First-principles data

1. CoNi3Si8 in Pmmm, +1.5% biaxial strain in the (001) plane: DFT-r2SCAN calculated bandgap 0.0 eV
2. AlBN<sub>2</sub> in Pmm2, P = 4.5 GPa: DFT (LDA) calculated bandgap 2.5 eV
3. scandium gallium aluminum oxide Sc<sub>2</sub>GaAlO<sub>6</sub> in Cm, uniaxial strain ∥ [100]: -0.5%: DFT-PBEsol calculated bandgap 3.8 eV
4. wurtzite LiBr in P63mc, -3% uniaxial strain along [1-100]: B3PW91 calculated bandgap 6.6 eV [experimental value: unstrained LiBr (rock salt, Fm-3m): band gap = 7.6 eV (mostly low-temperature values)]
5. titanium nickel silicide TiNiSi in F-43m, (110) in-plane biaxial strain of -3.6%: GW (G0W0 from PBE) calculated bandgap 0.9 eV
6. wurtzite cadmium(II) telluride in P6<sub>3</sub>mc: HSE03 calculated bandgap 1.3 eV [experimental value: CdTe (P63mc): band gap = 1.47 eV (film, UV-Vis absorption)]
7. scandium gallium oxide ScGaO<sub>3</sub> in R3c: DFT-PBE calculated bandgap 3.6 eV
8. cadmium cobalt oxide CdCoO<sub>3</sub> in Pm-3m: DFT-PBEsol calculated bandgap 0.0 eV
9. Cd3S2Te in P3m1, -3% biaxial strain in the (0001) plane: DFT (LDA) calculated bandgap 0.0 eV
10. ZnSnO3 in R3m, -1.2% biaxial strain in the (0001) plane: DFT-HSE06 calculated bandgap 1.0 eV [experimental value: unstrained ZnSnO3 (R-3): optical gap = 3.7 eV (at an unstated temperature, by optical absorption)]
11. barium strontium ruthenium oxide BaSrRu<sub>2</sub>O<sub>6</sub> in Fm-3m, (111) in-plane biaxial strain of -1%: DFT-PBEsol calculated bandgap 0.0 eV
12. zinc-blende ZnS in F-43m, +2% strain along the [111] axis, no transverse cell relaxation: WC calculated bandgap 1.9 eV [experimental value: unstrained ZnS (zinc blende, F-43m): band gap = 3.7 eV]